Computed values

Within PET-MAD-S 1.6 (machine-learned potential), C3Si4Ge7 (R3m, rhombohedral) (remark: without LO-TO splitting) is found to have a highest zone-center phonon frequency of 690 cm⁻¹.
AuCuIn4 (P4/mmm, tetragonal) (+1% biaxial strain in the (110) plane) was studied in DFT-PBEsol, where its lowest optical phonon at the zone centre (negative if imaginary) equals 64.67 cm⁻¹.
La6AsP2Sb3 (C2/m, monoclinic) was studied in DFT (r2SCAN), where its density equals 5.816 g/cm³, its mean distance to the nearest neighbour equals 3.121 Å, its lattice constant a equals 7.735 Å, its lattice constant b equals 13.40 Å, its lattice constant c equals 7.798 Å and its β of the conventional cell equals 109.3 °.
Cd4HgSe5 (I-4, tetragonal) was studied in DFT (r2SCAN) (remark: doubtful), where its lattice thermal conductivity along the c axis at 300 K equals 1.736 W/(m K).
Within DFT-PBEsol, MgScCu2 (Fm-3m) is found to have a formation energy of -0.20 eV per atom.
Within DFT (r2SCAN), MgSiN2 (R3m) is found to have a lowest optical phonon at the zone centre (negative if imaginary) of 214.9 cm⁻¹, a mean lattice thermal conductivity at 300 K of 65.79 W/(m K), a lattice thermal conductivity across the c axis at 300 K of 75.94 W/(m K), a lattice thermal conductivity along the c axis at 300 K of 45.49 W/(m K) and a mean lattice thermal conductivity at 300 K with a single isotope of each element of 70.66 W/(m K). In experiments on MgSiN2 (Pna21), the thermal conductivity is 21.9 W/(m K) (ceramic) and the thermal conductivity is 23 W/(m K) (polycrystal, 300 K).
Ti3Cu (I4/mmm, tetragonal) was studied in DFT (r2SCAN), where its volume equals 15.5 Å³ per atom. Measurements on Ti3Cu (P4/mmm) find a volume of 15.53 Å³/atom (diffraction).
Within DFT (r2SCAN), In2AlBN4 (I-4, tetragonal) (+2% uniaxial strain along [110]) is found to have a lattice constant c of 8.405 Å, a density of 5.966 g/cm³, a mean distance to the nearest neighbour of 1.791 Å, a shortest distance from In to its first shell of neighbours of 2.153 Å, a longest distance from In to its first shell of neighbours of 2.222 Å and a mean transverse strain of -0.621 %.
pyrite-type SnO2 (Pa-3) was studied in DFT (LDA), where its volume equals 10.7 Å³ per atom. In experiments on SnO2 (P42/mnm), the volume is 11.92 Å³/atom (diffraction).
Within DFT-PBEsol, cubic perovskite yttrium monoaluminate is found to have a bulk modulus of 214 GPa. As measured, YAlO3 (Pnma) has a bulk modulus of 200.4 GPa.
wurtzite boron monophosphide (-2.4% uniaxial strain along [0001]) was studied in DFT (r2SCAN) (remark: without LO-TO splitting), where its highest zone-center phonon frequency equals 844 cm⁻¹. In the lab, unstrained BP (zinc blende, F-43m) shows a highest zone-centre phonon of 794 cm⁻¹ (300 K, Raman scattering).
InAlO3 (R-3, rhombohedral) was studied in DD-RSH-CAM, where its calculated smallest direct gap equals 6.024 eV.
Within BEEF-vdW, NbIr2 (Cmcm, orthorhombic) (remark: doubtful: it includes the strain energy of another functional's geometry) is found to have a formation energy of -0.45 eV per atom.
Within DFT-PBEsol, RbH2PO3S (Cm, monoclinic) is found to have a shear modulus (Hill average) of 14.30 GPa, a Young's modulus (Hill average) of 36.01 GPa, a Poisson's ratio (Hill average) of 0.259, a longitudinal speed of sound in a polycrystal of 4.009 km/s and a transverse speed of sound in a polycrystal of 2.287 km/s.
HfRe3S6Te2 (P3m1, trigonal) was studied in r2SCAN+D3(BJ) (remark: without LO-TO splitting), where its highest zone-center phonon frequency equals 399 cm⁻¹.
Within hybrid DFT (HSE06), Ca2MgNSb (P4/mmm, tetragonal) is found to have a formation energy of -1.00 eV per atom.